Calculated properties

InGa2P3 (Cmc21) by B1WC => calculated band gap 2.06 eV
NiPtCu8 (P4/m), -0.8% biaxial strain in the (001) plane by HSE06 => calculated band gap 0.00 eV
TiGeO4 (Cmmm), at 15 GPa by LDA => calculated band gap 1.32 eV
Y6In2GaP3 (C2/m), -0.5% biaxial strain in the (010) plane by HSE06 => calculated band gap 0.00 eV
cubic ordered Ba₀.₅Sr₀.₅Si₂ (F-43m, no. 216), on the lattice of BaSrAl4 by HSE06 => calculated band gap 0.65 eV
hexagonal yttrium fluorosulfide (P-6m2, no. 187) by DD-RSH-CAM => calculated band gap 3.22 eV
tetragonal ZnMg₅O₆ (P4/mmm, no. 123) by HSE06 => calculated band gap 4.70 eV
tetragonal ordered In₀.₂Ga₀.₄Al₀.₄Sb (I-4m2, no. 119) by PBEsol+D3(BJ) => calculated band gap 0.41 eV
rhombohedral ordered ZnS₀.₂Te₀.₈ (R3m, no. 160) by HSE06 => calculated band gap 1.46 eV
rhombohedral TlRbSe (R3m, no. 160) by HSE06 => calculated band gap 1.99 eV
cubic SnIrNb (F-43m, no. 216) by SCAN => calculated band gap 0.91 eV
trigonal ordered In₀.₂₅Al₀.₇₅Sb₀.₅As₀.₅ (P3m1, no. 156) by r2SCAN => calculated band gap 0.19 eV
orthorhombic TiMo₂Si₃ (Amm2, no. 38), -1.5% uniaxial strain along [010] by rev-vdW-DF2 => calculated band gap 0.00 eV
CaF2 (Pnma) by HSE06 => calculated band gap 9.86 eV; vs experiment: CaF2 (Fm-3m): band gap 12.1 eV
YAlN2 (P3m1) by LDA (VWN) => calculated band gap 1.77 eV
monoclinic CaN₂Cl₂ (C2/m, no. 12) by DD-r2SCANH => calculated band gap 10.10 eV
orthorhombic Pd₂B (Pnnm, no. 58), -3.6% biaxial strain in the (100) plane, other dimensions held by PBEsol => calculated band gap 0.00 eV
triclinic GaB₄As₂P₂Sb (P1, no. 1) by HSE06 => calculated band gap 1.54 eV
rhombohedral Sc₂SbTe (R3m, no. 160) by r2SCAN => calculated band gap 0.00 eV
trigonal Sn₂GeSSe₅ (P3m1, no. 156) by HSE06+D3(BJ) => calculated band gap 0.66 eV
cubic VHfF₆ (Fm-3m, no. 225), on the lattice of HfNbF6 by QSGW => calculated band gap 7.46 eV
orthorhombic MgSn₃O₄ (Amm2, no. 38), +1.5% shear strain between [010] and [100] by HSE06 => calculated band gap 1.48 eV
NaMgAt3 (P63/mmc), at 3 GPa by HSE06 => calculated band gap 2.10 eV
monoclinic HfK₂Cl₂I₄ (C2/m, no. 12), +2.4% uniaxial strain along [001] by RS-DDH => calculated band gap 4.09 eV
orthorhombic Mo₂TaN₃ (Amm2, no. 38) by optB88-vdW => calculated band gap 0.00 eV
tetragonal ordered In₀.₈Al₀.₂P (I-4m2, no. 119) by HSE06 => calculated band gap 1.78 eV; vs experiment: In0.8Al0.2P (P63mc): band gap 1.8 eV (nanostructure, 300 K, broad cathodoluminescence peak assigned to the shell)
MgCd6Se6Te (R3m) by r2SCAN+rVV10 => calculated band gap 0.94 eV
tetragonal ZnBeSe₂ (I-42d, no. 122) by HSE06 => calculated band gap 3.60 eV
monoclinic Y₄ScInSb₆ (Cm, no. 8) by HSE06 => calculated band gap 0.00 eV
tetragonal Al₄Co (I4/mmm, no. 139), +1.12% shear strain between [110] and [001] by HSE06 => calculated band gap 0.00 eV
tetragonal Ba₂RbSbO (P4/mmm, no. 123), on the lattice of KBa2SbO by HSE06 => calculated band gap 0.79 eV
orthorhombic ordered Rh₃As₁.₅P₀.₅ (Fmm2, no. 42) by SCAN => calculated band gap 0.00 eV